Calculated properties

When tetragonal ScAu₂ in I4/mmm is calculated with BEEF-vdW, the enthalpy of formation is -0.77 eV per atom. Experiment gives it a formation enthalpy of -250.2 kJ/mol (high-temperature direct synthesis calorimetry).